According to HSE06 hybrid DFT, Mo3FeB4 [Pm] has a calculated energy gap of 0.00 eV. At the GW (G0W0@HSE06) level, spinel Al2ZnSe4 shows a calculated energy gap of 2.80 eV. In the lab, Al2ZnSe4 (I-4) shows a band gap of 3.52 eV (at 13 K, by optical spectroscopy, on a single crystal). At the HSE06 hybrid DFT level, wolframite-type NbGaO4 shows a calculated energy gap of 4.75 eV. At the HSE06 hybrid DFT level, the (001) surface of Sc3Zr2Co2 [C2/m] (14.9 Å film) shows a calculated energy gap of 0.00 eV. According to HSEsol, BSb [P42/mnm] has a calculated energy gap of 1.06 eV. At the HSE06 hybrid DFT level, the (11-20) surface of MnFeNi2 [R3m] (6.1 Å film) shows a calculated energy gap of 0.00 eV. According to HSE06 hybrid DFT, the Ti2Se(110) surface [C2/m] (9.8-Å-thick slab) has a calculated energy gap of 0.00 eV. According to HSE06 hybrid DFT, the 3R-AgScO2(11-20) surface (6.4-Å-thick slab) has a calculated energy gap of 3.58 eV. When bulk AgScO2 (R-3m) is measured, the optical gap is 3.8 eV (powder, diffuse reflectance).